Computed values

Crystal & Symmetry & Functional & Result & experiment \\
\hline
Pb2HfSnO6 & P4mm & r2SCAN meta-GGA & electron effective mass 0.35 electron masses & - \\
LiBr (lithium bromide) & P6_3/mmc, hexagonal & r2SCAN meta-GGA & volume 20.7 Å³ per atom & LiBr (Fm-3m): volume 20.81 Å³/atom (diffraction) \\